Calculations on MgSn2Bi2 (space group #36) with HSE06 hybrid DFT yield a formation energy of 0.02 eV/atom.

Calculations on AgCuCdSnSeS3 (space group #1) with HSE06 hybrid DFT yield a calculated band gap of 1.12 eV.

With GGA-PBEsol, we obtain for YGa (space group #63) (remark: doubtful: it relaxed to a cell whose proportions differ from the given one's by over 8%) a volume of 23.2 Å³/atom. When it is measured, the volume is 23.79 Å³/atom (diffraction).

Calculations on PtPdAgSb (space group #216) with GGA-PBEsol yield a lowest optical phonon at the zone centre (negative if imaginary) of 101.3 cm⁻¹.

Calculations on delafossite PdCoO2 (under uniaxial strain of +1.5% in the [0001] direction) with r2SCAN meta-GGA yield a lowest optical phonon at the zone centre (negative if imaginary) of 159.5 cm⁻¹, a resistivity from phonons at 300 K (in the basal plane) of 3.311 μΩ cm, a resistivity from phonons at 300 K (along c) of 874.8 μΩ cm, an electron-phonon coupling constant λ of 0.059 and an electrons' mean free path at 300 K of 47.84 nm. In the lab, unstrained PdCoO2 (R-3m) shows a resistivity of 1070 μΩ cm (single crystal, along c, 300 K). In the lab, unstrained PdCoO2 (R-3m) shows a resistivity of 3.05 μΩ cm (in the basal plane, 295 K, ion-beam-patterned bars).

Calculations on ScAlIn (space group F-43m) with WC yield a density of states within about 0.2 eV of the Fermi level of 0.667 states/eV per atom and a mean Fermi velocity of 4.230 10⁵ m/s.

Calculations on AgGa4AlTe8 (space group P-42m) with DFT-LDA yield a volume of 29.1 Å³/atom.

Calculations on InAl5PAs5 (space group #25) (at 8 gigapascals) with GFN1-xTB (tight binding) yield a volume of 20.2 Å³/atom.

With GGA-PBEsol, we obtain for MoPd3 (space group #166) (applied [1-100]–[11-20] shear of +2.25%) (remark: without LO-TO splitting) a highest zone-center phonon frequency of 240 cm-1.

Calculations on ordered Mg0.5Zn0.5Se0.375S0.625 (space group #1) with r2SCAN meta-GGA yield a density of 3.512 g/cm³, a mean distance to the nearest neighbour of 2.387 Å, a lattice constant a of 6.462 Å, a lattice constant b of 6.931 Å, a lattice constant c of 7.980 Å and a mean distance from S to its 4 nearest neighbours of 2.398 Å.

Calculations on Fr2LuInI6 (space group Fm-3m) with DD-RSH-CAM yield a calculated smallest direct gap of 3.998 eV.

Calculations on Na3MoO3F3 (space group #146) (under biaxial strain of -4.5% in the (0001) plane, other dimensions fixed) with GGA-PBEsol yield a calculated band gap of 4.09 eV.

With r2SCAN meta-GGA, we obtain for AlCoRhNi (space group Pmmm) (remark: doubtful) a formation energy of -0.41 eV/atom.

Calculations on VMoC2 (space group #160) with HSE12s yield an elastic constant C13 of 231.8 GPa, an elastic constant C33 of 754.2 GPa, an elastic constant C44 of 231.7 GPa, a Poisson's ratio (Hill average) of 0.237, a longitudinal speed of sound in a polycrystal of 9.593 km/s and a transverse speed of sound in a polycrystal of 5.629 km/s.

Calculations on delta-HfN (under uniaxial strain of +2.4% in the [111] direction) with HSE06 hybrid DFT yield a density of states within about 0.2 eV of the Fermi level of 0.258 states/eV per atom, a mean Fermi velocity of 12.28 10⁵ m/s, an energy relative to the unstrained cell of 5.682 meV/atom and a uniaxial stress, positive in tension of 7.232 GPa.

Calculations on AgIn (space group #129) with r2SCAN-L (remark: doubtful) yield a mean Fermi velocity of 10.54 10⁵ m/s.

Calculations on TiCoIrAl (space group #47) (using the TiCoNiAl cell parameters) with GGA-PBEsol yield a density of states within about 0.2 eV of the Fermi level of 0.621 states/eV per atom, a mean Fermi velocity of 3.144 10⁵ m/s, a spin polarisation near the Fermi level of 2.71 %, a largest spin moment on one atom of 0.617 μB, a Drude plasma energy (mean over directions) of 4.064 eV and a resistivity times mean free path, ρλ (mean over directions) of 12.34 10⁻¹⁶ Ω m².

With r2SCAN+SOC, we obtain for Rb2CdF6 (space group #225) a volume of 17.5 Å³/atom.

Calculations on BaMgPd2Cd2 (space group #164) with GGA-PBEsol yield a formation energy of -0.42 eV/atom.

With HSE06 hybrid DFT, we obtain for LuMoO4Br (space group P-1) (remark: without LO-TO splitting) a highest zone-center phonon frequency of 990 cm-1.

Calculations on Ti4V2C3 (space group P31m) with optB88-vdW yield a formation energy of -0.61 eV/atom.

Calculations on Ba2Bi3 (space group #71) with HSE06 hybrid DFT yield a density of states within about 0.2 eV of the Fermi level of 0.353 states/eV per atom.

With rev-vdW-DF2, we obtain for Ge3Pb6C (space group #160) a calculated band gap of 0.00 eV.

Calculations on ordered Si0.5Ge0.25Sn0.25 (space group #42) (under uniaxial strain of +0.5% in the [001] direction) with PBE0 yield a volume of 25.3 Å³/atom.